Computed values

Lu2ScCuO6 (P-1)
functional: hybrid DFT (HSE06)
absorption edge at α = 10 μm⁻¹: 2.723 eV
reflectance R at λ = 589 nm: 18.95 %
refractive index at 589 nm: 2.542
extinction coefficient k at 589 nm: 0.003
refractive index at 193 nm: 1.978
extinction coefficient k at 193 nm: 0.428

MgGeO3 (P21/m), at 2 GPa
functional: HSE06+D3
longest O bond length in the first coordination shell: 1.773 Å
relative change in volume ΔV/V0: -4.024 %

monoclinic CCl3F3Si (C2/m), external pressure of 3 GPa
functional: HSE06+D3
volume: 17.7 Å³/atom
measured: CCl3F3Si (C2/m) at ambient pressure: volume 21.24 Å³/atom (diffraction)

trigonal SnZn5Se5Te (P3m1)
functional: optB88-vdW
calculated energy gap: 0.00 eV

orthorhombic aluminium titanate (Pnnm)
functional: hybrid DFT (HSE06)
calculated minimum direct energy gap: 5.643 eV

tetragonal Sr2CuMnO3Se (P4/nmm)
functional: MACE-MPA-0 (machine-learned potential)
lowest zone-center optical phonon frequency (negative if imaginary): 21.90 cm^-1

tetragonal K3SiF7 (P4/mbm)
functional: rSCAN
calculated energy gap: 7.07 eV

trigonal Mg2SiS4 (P-3m1), uniaxially strained by +2% along [11-20], zero transverse strain
functional: DFT-PBEsol
harmonic mean of the directional hole effective masses: 1.860 m0
ΔE vs. the undeformed cell: 1.789 meV/atom
σ (uniaxial, tension positive): 1.477 GPa

tetragonal Ga5N2P2Sb (I-4m2)
functional: hybrid DFT (HSE06)
calculated energy gap: 0.00 eV

CuAu-type copper indium sulfide, uniaxially strained by +1% along [110], zero transverse strain
functional: r²SCAN0
reflectance R at λ = 589 nm: 23.87 %
refractive index at 589 nm: 2.909
extinction coefficient k at 589 nm: 0.069
refractive index at 193 nm: 2.961
extinction coefficient k at 193 nm: 1.345
measured: unstrained CuInS2 (chalcopyrite, I-42d): refractive index 2.6

orthorhombic Ta3Hf2W3 (Immm)
functional: PET-OMat-S (machine-learned potential)
bulk elastic modulus: 176 GPa

Zr2GeC MAX phase, +2.25% (0001) biaxial strain, out-of-plane dimension fixed
functional: mTASK
N(E) within ~0.2 eV of EF: 0.356 states/eV per atom

GeS2 (I-42d), +1% biaxial strain in the (100) plane
functional: DFT (r2SCAN)
volume: 24.6 Å³/atom
measured: unstrained GeS2 (I-42d): volume 22.88 Å³/atom (diffraction)

tetragonal Zr5MoSi4 (P4/m)
functional: SCAN
N(E) within ~0.2 eV of EF: 0.457 states/eV per atom

tetragonal K2NbBr4I2 (I4/mmm)
functional: DFT (r2SCAN)
theoretical density: 3.896 g/cm³
average nearest-neighbor distance ⟨dNN⟩: 2.881 Å
lattice constant a: 7.483 Å
cell length c: 11.33 Å
⟨dNN⟩ (K site, 12-fold coordination): 3.832 Å

tetragonal Ac2HfN2O2 (I4/mmm)
functional: SevenNet-0 (machine-learned potential)
E_form: -2.40 eV/atom